Simulation summary

- fluorite-type CoSi2 (Fm-3m): SevenNet-0 (machine-learned potential) volume 12.9 Å³/atom; vs experiment: volume = 12.87 Å³/atom (diffraction)
- orthorhombic dicalcium lead tetraoxide (Pbam): PBE+D3 volume 14.2 Å³/atom; vs experiment: volume = 13.73 Å³/atom (diffraction)
- monoclinic SrCaPd2In (Cc): SevenNet-0 (machine-learned potential) volume 25.0 Å³/atom
- SiH (P-3m1): DFT-LDA volume 15.0 Å³/atom; vs experiment: volume = 17.15 Å³/atom (diffraction)
- LaZn3O4 (P-43m): r2SCAN meta-GGA volume 14.4 Å³/atom
- monoclinic Bi2Sb2Se3S3 (Pm): PET-MAD-S 1.6+D3(BJ) (machine-learned potential) volume 26.4 Å³/atom
- Li2NbOsO6 (R-3): DFT (PBEsol) volume 10.4 Å³/atom
- monoclinic CdHgGa2Al2Te8 (C2): SevenNet-0 (machine-learned potential) volume 33.6 Å³/atom